Crystal & Space group & Case & Method & Remark & Result & lab value \\
\hline
sodium lanthanum bismuth sulfide Na$_2$LaBiS$_4$ & P2/m & [100] axis strained uniaxially by +0.5% & HSE06 & - & computed min. direct gap 2.872 eV & - \\
wurtzite GaP & - & +3% (11$\bar{2}$0) biaxial strain & HSE06 & - & computed min. direct gap 2.077 eV & GaP (P63mc): band gap = 2.19 eV (nanostructure, film, 10 K, photoluminescence excitation) \\
scandium aluminum fluoride ScAlF$_6$ & Fm$\bar{3}$m & keeping the YAlF$_6$ lattice & r2SCAN+D3(BJ) & - & computed min. direct gap 6.494 eV & - \\
Cs$_{2}$ZnGeTe$_{4}$ & I$\bar{4}$2m & - & WC & - & computed min. direct gap 1.087 eV & - \\
GaIn$_2$P$_2$As & Cm & - & MS2 & - & computed min. direct gap 0.772 eV & - \\
ZnMg$_3$Ge$_2$O$_8$ & R$\bar{3}$m & - & HLE17 & - & computed min. direct gap 3.452 eV & - \\
SrThI6 & R-3 & - & HSE06 & - & computed min. direct gap 4.230 eV & - \\
barium magnesium copper arsenide Ba$_3$Mg$_2$Cu$_2$As$_4$ & P$\bar{3}$m1 & - & HSE06 & - & computed min. direct gap 1.222 eV & - \\
Sn$_3$S$_5$Te & P31m & - & LDA & - & computed min. direct gap 1.030 eV & - \\
SiC & C2/m & -3.6% uniaxial strain along [100], other dimensions held & HSE06 & - & computed min. direct gap 1.347 eV; ΔE vs. the undeformed cell 21.16 meV/atom; σ (uniaxial, tension positive) -17.93 GPa & unstrained SiC (3C, F-43m): smallest direct gap = 6.0 eV (298 K) \\
InGa2AlSb4 & I-4 & - & LDA & doubtful: the gap is so narrow that the bands may be crossed or inverted & computed min. direct gap 0.066 eV & - \\
In$_3$PAsSb & Cm & - & r2SCAN+rVV10 & doubtful: the gap is so narrow that the bands may be crossed or inverted & computed min. direct gap 0.086 eV & - \\
Mg$_3$NBi & Pm$\bar{3}$m & - & DSH & - & computed min. direct gap 1.245 eV & - \\
magnesium cadmium zinc sulfide MgCd$_2$Zn$_3$S$_6$ & P3m1 & - & HSE06 & - & computed min. direct gap 2.578 eV; orientationally averaged effective hole mass (harmonic average) 0.624 mₑ & - \\
cubic diamond (C) & - & [111] axis strained uniaxially by -2.4% & rMGGAC & - & computed min. direct gap 6.000 eV & unstrained C (diamond, Fd-3m): smallest direct gap = 7.3 eV (Γ25'v to Γ15c) \\
CaBaGe$_4$S$_{10}$ & P1 & - & RS-DDH & - & computed min. direct gap 1.769 eV & - \\